First-principles data

| Compound | Space group | Case | Functional | Remark | Result | measured |
|---|---|---|---|---|---|---|
| LiNb3O8 (lithium triniobate) | Cm, #8 | - | DD-RSH-CAM | - | computed widest gap in the density of states around E_F 5.014 eV; computed energy gap between occupied and unoccupied states 5.014 eV | LiNb3O8 (P21/c): band gap 3.71 eV (powder, diffuse reflectance) |
| CrMo3C2N2 | P3m1, #156 | (11-20) surface plane, 4.2 Å film | PBEsol+DMFT | - | largest long-lived d-shell local moment in the paramagnetic state 0.591 Bohr magnetons; maximum equal-time d-shell moment 2.025 Bohr magnetons; mass enhancement m*/m 1.288 | - |
| Fe5Pt4Pd | P4/mmm, #123 | (110) surface plane, 7.6 Å film | PBEsol | - | magnetic moment per atom 1.70 μB/atom | - |
| PtSe4 | - | Ir substituting for Pt in a sheet, 1 in 4 | PBEsol | - | work function Φ 5.08 eV | - |
| SrMnF6 | R-3m, #166 | - | HSE06 | doubtful | average electron effective mass 1.96 m0 | - |
| ScAlO3 perovskite | Pnma | Te substituting for Al, 1 in 8 | TM | - | total magnetic moment per cell 1 Bohr magnetons; largest local magnetic moment (spin contribution) 0.299 Bohr magnetons | - |
| Ti2NbGe6 | C222, #21 | (001) surface plane, 6.7 Å film | r2SCAN | - | computed band-gap energy 0.00 eV | - |
| KB2SbO6 | R-3 | P substituting for Sb, 1 in 4 | r2SCAN | doubtful: two programs disagree under PBEsol | substitution energy E_sub -0.47 eV | - |
| ordered Ba0.5Ca0.5F | R-3m, #166 | - | SevenNet-l3i5+D3(BJ) (machine-learned potential) | - | formation enthalpy -2.92 eV per atom | - |
| AgCd2GaS4 | I-42m, #121 | (100) surface plane, 8.6 Å film | r2SCAN | - | electron affinity χ 4.72 eV | - |
| CaZrTi2O7 | C2, #5 | P-on-O substitution (site 3 of 4), 1 in 21 | r²SCAN+D3(BJ)-ATM | - | total magnetic moment per cell 1 Bohr magnetons; largest local magnetic moment (spin contribution) 0.463 Bohr magnetons | - |
| ordered PbSe0.75Te0.25 | P4/mmm, #123 | (110) surface plane, 15.5 Å film | vdW-DF3-opt2 | doubtful: it includes the strain energy of another functional's geometry | surface energy per unit area 0.34 J m-2 | - |
| Pt4Ag5 | I4/mmm, #139 | (110) surface plane, 12.0 Å film | PET-OMAD-S (machine-learned potential) | - | surface energy per unit area 1.78 J m-2 | - |
| Tl3ClBr2 | P-3m1, #164 | - | HSE06 | - | a-axis lattice constant 4.721 Å; cell parameter along the c axis 11.56 Å; volumetric mass density 6.013 g/cm3; average distance from each atom to its closest neighbor 3.323 Å; mean separation ⟨d⟩ between thallium and its 6 closest neighbors 3.339 Å | - |
| ZrMoN2 | Pnma | (010) surface, 7.6 Å film | r²SCAN+SOC | - | work function Φ 3.75 eV | - |
| ordered Mg0.25Zn0.75Pd | P4/mmm, #123 | neutral antisite Pd on the Zn sublattice (site 2 of 3), 32-atom cell, from the pure elements | HSE06 | doubtful: it includes the strain energy of another functional's geometry | ΔE_f 0.22 eV | - |
| In3GaSe2S2 | Cm, #8 | - | TPSSh | - | computed band-gap energy 1.95 eV | - |
| ScMnFe4 | F-43m | - | HSE06 | - | formation enthalpy 0.00 eV per atom | - |
| HfIrAl2 | Cmcm, #63 | - | PBEsol | - | electronic density of states near the Fermi level (within about 0.2 eV) 0.449 states/eV per atom; Hill shear modulus 66.14 GPa; isotropic Young's modulus in the Voigt–Reuss–Hill (VRH) scheme 173.9 GPa; Voigt-Reuss-Hill Poisson ratio ν_VRH 0.315; longitudinal wave speed c_L in a polycrystal 4.798 km s⁻¹; v_t (polycrystal) 2.495 km s⁻¹ | - |
| Sc3Ni2Ga | P4/mmm | - | PET-OMat-S (machine-learned potential) | - | lowest Γ-point phonon frequency excluding acoustic modes (imaginary reported as negative) 93.98 1/cm | - |
| hexagonal TbH3O3 | - | (0001) surface plane, 3.5 Å film | r2SCAN | - | largest local magnetic moment (spin contribution) 5.886 Bohr magnetons | - |
| MoPt2SiGe2 | Pmc21, #26 | (010) surface plane, 9.3 Å film | PBEsol | - | electronic density of states near the Fermi level (within about 0.2 eV) 0.528 states/eV per atom | - |
| Pb2CdSSe2 | Imm2, #44 | neutral antisite Se on the S sublattice, 30-atom cell | DD-r²SCANH | - | computed widest gap in the density of states around E_F 0.972 eV; computed energy gap between occupied and unoccupied states 0.972 eV | - |
| HfVBr6 | P-31m, #162 | neutral interstitial Li, 24-atom cell, from the pure elements | MS0 | doubtful: it includes the strain energy of another functional's geometry | ΔE_f -1.21 eV | - |